Computed values

evGW0@r2SCAN run on As3 B1 Ga1 In1 (space group Imm2, #44) finished: theoretical maximum bandgap in the neighbourhood of the Fermi energy = 0.495 eV, theoretical HOMO-LUMO energy gap ΔEHL = 0.495 eV
r2SCAN run on ordered Cd0.5Zn0.5O (space group Cmmm, #65), F_i (q = 0), 32-atom cell finished: theoretical maximum bandgap in the neighbourhood of the Fermi energy = 0.729 eV, theoretical HOMO-LUMO energy gap ΔEHL = 0.000 eV
r2SCAN run on Mg3Nb6O11 (space group P-3m1), Sc substituting for Mg (4-fold site), 1 in 6 finished: theoretical maximum bandgap in the neighbourhood of the Fermi energy = 0.414 eV, theoretical HOMO-LUMO energy gap ΔEHL = 0.000 eV
r2SCAN+D3(BJ) run on Hf3 S6 Se2 Zr1 (space group Pm, #6) finished: theoretical maximum bandgap in the neighbourhood of the Fermi energy = 1.056 eV, theoretical HOMO-LUMO energy gap ΔEHL = 1.056 eV
r2SCAN0 run on wurtzite-derived Zn3MoN4, Hg_Zn (site 2 of 2), 1 in 12 finished: theoretical maximum bandgap in the neighbourhood of the Fermi energy = 4.069 eV, theoretical HOMO-LUMO energy gap ΔEHL = 4.069 eV
DD-RSH-CAM run on AlSBr (space group C2/m), neutral S vacancy, 36-atom cell finished: theoretical maximum bandgap in the neighbourhood of the Fermi energy = 4.299 eV, theoretical HOMO-LUMO energy gap ΔEHL = 4.299 eV
PBEsol run on F3 Ga1 H3 N1 (space group C2, #5), P_N, 1 in 6 (remark: doubtful: it relaxed to a cell whose proportions differ from the given one's by over 8%) finished: theoretical maximum bandgap in the neighbourhood of the Fermi energy = 4.372 eV, theoretical HOMO-LUMO energy gap ΔEHL = 4.372 eV
r2SCAN+rVV10 run on As2 K2 Pb1 Sn1 (space group P3m1, #156), V_K (q = 0) (3-fold site), 24-atom cell finished: theoretical maximum bandgap in the neighbourhood of the Fermi energy = 0.531 eV, theoretical HOMO-LUMO energy gap ΔEHL = 0.000 eV
HSE12 run on GaAl4P4As (space group Cm), neutral Al-on-P antisite (site 2 of 4), 30-atom cell finished: theoretical maximum bandgap in the neighbourhood of the Fermi energy = 0.516 eV, theoretical HOMO-LUMO energy gap ΔEHL = 0.000 eV, net spin magnetic moment per cell = 2 Bohr magnetons, max. atomic spin moment ms = 0.233 Bohr magnetons
TPSS run on Cl4 Cr1 Li2 (space group C2/c, #15), O_i (q = 0), 28-atom cell (remark: not the ground state; doubtful) finished: theoretical maximum bandgap in the neighbourhood of the Fermi energy = 0.418 eV, theoretical HOMO-LUMO energy gap ΔEHL = 0.068 eV
DD-r2SCANH run on Mn3 O14 P2 Pb3 Te1 (space group P321, #150), Ge_P, 1 in 4 (remark: not the ground state) finished: theoretical maximum bandgap in the neighbourhood of the Fermi energy = 3.752 eV, theoretical HOMO-LUMO energy gap ΔEHL = 3.752 eV, net spin magnetic moment per cell = 29 Bohr magnetons, max. atomic spin moment ms = 4.346 Bohr magnetons
HSE06 run on Hg1 S2 Te3 Zn4 (space group Cm, #8), Au_Zn (site 1 of 4), 1 in 12 finished: theoretical maximum bandgap in the neighbourhood of the Fermi energy = 0.911 eV, theoretical HOMO-LUMO energy gap ΔEHL = 0.000 eV
HSE06 run on Mg1 O3 V1 (space group Cmcm, #63), Se_O (2-fold site), 1 in 18 finished: theoretical maximum bandgap in the neighbourhood of the Fermi energy = 3.246 eV, theoretical HOMO-LUMO energy gap ΔEHL = 3.246 eV, net spin magnetic moment per cell = 6 Bohr magnetons, max. atomic spin moment ms = 0.951 Bohr magnetons
PBE0 run on F2 K2 O5 P2 (space group C2/c, #15) finished: theoretical maximum bandgap in the neighbourhood of the Fermi energy = 7.702 eV, theoretical HOMO-LUMO energy gap ΔEHL = 7.702 eV
PBEsol+U run on inverse spinel Mg2TiO4 (space group Imma), N substituting for O (next to 3 Mg and 1 Ti), 1 in 16 finished: theoretical maximum bandgap in the neighbourhood of the Fermi energy = 1.501 eV, theoretical HOMO-LUMO energy gap ΔEHL = 0.055 eV
HSE06+D3(BJ) run on Al1 Cl1 Hg1 S1 (space group P3m1, #156), Ga_Hg, 1 in 9 finished: theoretical maximum bandgap in the neighbourhood of the Fermi energy = 1.574 eV, theoretical HOMO-LUMO energy gap ΔEHL = 0.000 eV
PBEsol run on SrCu2B2O6 (space group I4/mcm) (remark: not the ground state) finished: theoretical maximum bandgap in the neighbourhood of the Fermi energy = 1.266 eV, theoretical HOMO-LUMO energy gap ΔEHL = 0.111 eV
HSE06 run on β-BiTaO4, As_Bi (site 1 of 2), 1 in 4 finished: theoretical maximum bandgap in the neighbourhood of the Fermi energy = 4.167 eV, theoretical HOMO-LUMO energy gap ΔEHL = 4.167 eV [observed: undoped BiTaO4 (P-1): band gap = 3.06 eV (powder, UV-vis diffuse reflectance)]
HSE06 run on AgC4N3 (space group Ima2), Br substituting for Ag, 1 in 4 finished: theoretical maximum bandgap in the neighbourhood of the Fermi energy = 3.066 eV, theoretical HOMO-LUMO energy gap ΔEHL = 3.066 eV
r2SCAN run on C4 Co1 Hg1 N4 Se4 (space group P1, #1), P_N, 1 in 8 finished: theoretical maximum bandgap in the neighbourhood of the Fermi energy = 1.280 eV, theoretical HOMO-LUMO energy gap ΔEHL = 1.280 eV
HSE06 run on In4GaAl2As7 (space group Cm) finished: theoretical maximum bandgap in the neighbourhood of the Fermi energy = 1.060 eV, theoretical HOMO-LUMO energy gap ΔEHL = 1.060 eV
PBE0 run on Ru3 Sb2 Ti2 (space group R3m, #160), Ti_Ru (q = 0) (site 2 of 3), 28-atom cell (remark: doubtful: the moment doesn't fit the electron count, so bands are partly filled on this k-mesh) finished: theoretical maximum bandgap in the neighbourhood of the Fermi energy = 0.240 eV, theoretical HOMO-LUMO energy gap ΔEHL = 0.000 eV, net spin magnetic moment per cell = 3.5 Bohr magnetons, max. atomic spin moment ms = 1.232 Bohr magnetons
HISS run on Cd1 Rb1 Se2 Tl1 (space group C2/m, #12) finished: theoretical maximum bandgap in the neighbourhood of the Fermi energy = 2.299 eV, theoretical HOMO-LUMO energy gap ΔEHL = 2.299 eV
HSE12 run on cubic BAs (space group F-43m, #216) finished: theoretical maximum bandgap in the neighbourhood of the Fermi energy = 2.085 eV, theoretical HOMO-LUMO energy gap ΔEHL = 2.085 eV [observed: band gap = 1.82 eV (zincblende)]